Calculated properties

Crystal & Theory & Average volume per atom [A^3/atom] & measured \\
\hline
hexagonal delafossite CuScO$_2$ & r²SCAN+rVV10 & 12.6 & volume 12.77 Å³/atom (50 K, diffraction) \\